Simulation summary

crystal  symmetry  case  functional  remark  result  experiment
WC2  R-3m  -  PBEsol  without LO-TO splitting  highest zone-center phonon frequency 876 cm-1  -
Ni5AuSn2  Amm2  -  HSE06  -  calculated band gap 0.00 eV  -
NbVF6  I4/mmm  +1% uniaxial strain along [110]  PBEsol  -  mean transverse strain -0.063 %  -
hexagonal intermetallic Ta<sub>3</sub>Ru<sub>2</sub>In<sub>3</sub>  P-62m, #189  -  r2SCAN  -  volume 18.1 Å³/atom  -
rhombohedral In<sub>4</sub>Ga<sub>3</sub>P<sub>3</sub>As<sub>4</sub>  R3m, #160  ε_[0001] = -3%, uniaxial  PBEsol  -  energy relative to the unstrained cell 7.808 meV/atom; uniaxial stress, positive in tension -3.356 GPa  -
tetragonal intermetallic TaTi<sub>2</sub>Al<sub>4</sub>  I4/mmm, #139  -  PET-MAD-S 1.6 (machine-learned potential)  -  lowest optical phonon at the zone centre (negative if imaginary) 111.7 cm⁻¹  -
rhombohedral antimony  -  under biaxial strain of -0.5% in the (11-20) plane  PBEsol+SOC  -  volume 29.7 Å³/atom  unstrained Sb (R-3m): volume = 29.96 Å³/atom (4 K, diffraction)
tetragonal lanthanum gold silicide LaAu<sub>2</sub>Si<sub>2</sub>  I4/mmm, #139  -  PBEsol  -  volume 19.1 Å³/atom  volume = 19.15 Å³/atom (diffraction)
rhombohedral Ag<sub>2</sub>PbSe<sub>2</sub>O<sub>8</sub>  R-3m, #166  -  r²SCAN-L  -  mean electron effective mass 0.52 m_e  -
Ba5Se4Te  Immm  -  r2SCAN  -  formation energy -2.32 eV/atom  -
orthorhombic ordered Sn<sub>0.25</sub>Ge<sub>0.25</sub>Si<sub>0.5</sub>O<sub>2</sub>  Cmmm, #65  -  r2SCAN  -  lattice constant a 6.128 Å; lattice constant b 6.286 Å; lattice constant c 5.738 Å; density 5.641 g/cm³; mean distance to the nearest neighbour 1.820 Å  -
BaSrZr2O6  R3  -  rigid-ion Morse (force field)  -  shear modulus (Hill average) 44.59 GPa; Young's modulus (Hill average) 117.6 GPa; highest zone-centre vibration of the computed cell 757.0 cm⁻¹; energy of mixing from SrZrO3 and BaZrO3 in the R-3 structure 2.926 meV/atom; Poisson's ratio (Hill average) 0.319; longitudinal speed of sound in a polycrystal 5.687 km/s  -
BeO  I4/m  -  PBEsol  -  calculated band gap 6.44 eV  BeO (P63mc): band gap = 10.59 eV (ground-state structure, not zinc-blende)
orthorhombic intermetallic Sc<sub>3</sub>Mo  Immm, #71  -  HSE06  without LO-TO splitting  highest zone-center phonon frequency 262 cm-1  -
infinite-layer SrCuO<sub>2</sub>  -  +3.6% [110] uniaxial strain, lateral dimensions fixed  MACE-MPA-0 (machine-learned potential)  -  energy relative to the unstrained cell 13.96 meV/atom; uniaxial stress, positive in tension 8.861 GPa  -
orthorhombic ordered Sr<sub>0.25</sub>Ca<sub>0.75</sub>Te<sub>0.5</sub>S<sub>0.5</sub>  Cmmm, #65  under biaxial strain of -0.75% in the (001) plane  r2SCAN  -  lattice constant a 8.601 Å; lattice constant b 12.34 Å; lattice constant c 4.353 Å; density 3.789 g/cm³; mean distance to the nearest neighbour 3.039 Å; shortest distance from Sr to its first shell of neighbours 3.104 Å  -